Calculated properties

r²SCANh run on Rb2CdO2 [Ibam], on the lattice of Rb2ZnO2 finished: computed lowest direct band-gap energy E_dir = 3.125 eV
TASK run on BeS [P-3m1, No. 164] finished: computed lowest direct band-gap energy E_dir = 5.999 eV
PBE0-1/3 run on HfSSe [P3m1, No. 156], biaxially strained by -2.4% in the (0001) plane finished: computed lowest direct band-gap energy E_dir = 2.863 eV
DD-r²SCANH run on OsO4 [I-42m, No. 121], at p = 2 GPa finished: computed lowest direct band-gap energy E_dir = 6.278 eV
evGW0@r²SCAN run on wurtzite-derived BeSiN2 finished: computed lowest direct band-gap energy E_dir = 7.234 eV
HSE06 run on BaSr5SSe3Te2 [Cm], -2.4% uniaxial strain along [100] finished: computed lowest direct band-gap energy E_dir = 2.727 eV, energy relative to the unstrained structure = 4.912 meV/atom, σ (uniaxial, tension positive) = -2.019 GPa
HSE06 run on GaCsS2-mC16 finished: computed lowest direct band-gap energy E_dir = 4.314 eV
DD-r²SCANH+SOC run on SnMgO3 [Cmcm, No. 63] finished: computed lowest direct band-gap energy E_dir = 5.156 eV
r²SCAN+D3(BJ)-ATM run on GaYN2 [P2/m, No. 10] finished: computed lowest direct band-gap energy E_dir = 1.332 eV
r²SCAN run on scheelite-type VLuO4 [I4_1/a, No. 88], (110) biaxial strain, ε_∥ = +2.4%, ε_⊥ = 0 finished: computed lowest direct band-gap energy E_dir = 2.877 eV; vs observed: unstrained VLuO4 (I41/amd): band gap = 3.79 eV (normal-incidence reflectance maximum)
HSE03 run on Sr3Ti2ZrO9 [P-3m1] finished: computed lowest direct band-gap energy E_dir = 3.682 eV
B1WC run on Cd5HgS2Te4 [P3m1, No. 156] finished: computed lowest direct band-gap energy E_dir = 0.764 eV
HSE06 run on Zn4MgSTe4 [I-4, No. 82] finished: computed lowest direct band-gap energy E_dir = 2.385 eV
HSE06 run on RbAsCl3F [P1, No. 1], biaxially strained by -3% in the (001) plane finished: computed lowest direct band-gap energy E_dir = 4.883 eV
HSE06 run on GaAs, ε_[111] = +1.2%, uniaxial finished: computed lowest direct band-gap energy E_dir = 1.278 eV, energy relative to the unstrained structure = 1.362 meV/atom, σ (uniaxial, tension positive) = 1.682 GPa; vs observed: unstrained GaAs (sphalerite, F-43m): band gap = 1.43 eV (at Γ)
HSE06 run on CuNa2RbS2 [I4/mmm, No. 139] finished: computed lowest direct band-gap energy E_dir = 3.496 eV